Calculated properties

Within HSE06+D3, dry ice (CO2) is found to have a cell volume per atom of 15.3 A^3/atom. Experimentally, it has a volume of 14.82 Å³/atom (150 K, diffraction).
Within r2SCAN, Rb2Al2Se3S (P1) (at 4 GPa) is found to have a cell volume per atom of 26.4 A^3/atom.
Al5MoRh4 (P4/mmm) was studied in LDA (remark: doubtful), where its cell volume per atom equals 13.2 A^3/atom.
Sc3CoAg2 (P4/mmm) was studied in PET-OMat-S (machine-learned potential), where its cell volume per atom equals 18.6 A^3/atom.
Within LDA, AgAuSn (F-43m) is found to have a cell volume per atom of 21.3 A^3/atom.
Within SOGGA, Cu2InGa4 (C2/m) (-3% biaxial strain in the (100) plane) is found to have a cell volume per atom of 16.1 A^3/atom.
PtNi (Pmmn) (+1% uniaxial strain along [001]) was studied in CHGNet 0.3.0 (machine-learned potential), where its cell volume per atom equals 13.4 A^3/atom.
MgSnBi2 (I-42d) was studied in mBEEF, where its cell volume per atom equals 37.6 A^3/atom.
Tl2SnF6 (Fm-3m) was studied in r2SCAN, where its cell volume per atom equals 18.0 A^3/atom.
Within r2SCAN+rVV10, MgPd5Cd2 (I4/mmm) is found to have a cell volume per atom of 15.8 A^3/atom.
Within PET-OMAD-S (machine-learned potential), Ba3MgTa2O9 (P-3m1) (at 9 GPa) is found to have a cell volume per atom of 12.8 A^3/atom. Measurements on Ba3MgTa2O9 (P-3m1) at ambient pressure find a volume of 13.65 Å³/atom (diffraction).
YPtAlGe (Cmcm) was studied in SevenNet-l3i5 (machine-learned potential) (remark: doubtful: it relaxed to a cell whose proportions differ from the given one's by over 8%), where its cell volume per atom equals 19.7 A^3/atom.
Ti2Nb3Ru5 (P4/mmm) (at 5 GPa) was studied in SOGGA, where its cell volume per atom equals 14.5 A^3/atom.
Within PET-OMAD-S (machine-learned potential), Sn3VN (C2/m) (remark: doubtful: the cells may differ in a second way, such as a distortion that only some of them made, so their differences needn't come from the stated change) is found to have a cell volume per atom of 20.7 A^3/atom.
Within TM, RbBr3 (R-3m) is found to have a cell volume per atom of 51.2 A^3/atom.
TaNb2VO10 (Cm) (at 6 GPa) was studied in PET-OMAD-S+D3(BJ) (machine-learned potential), where its cell volume per atom equals 11.6 A^3/atom.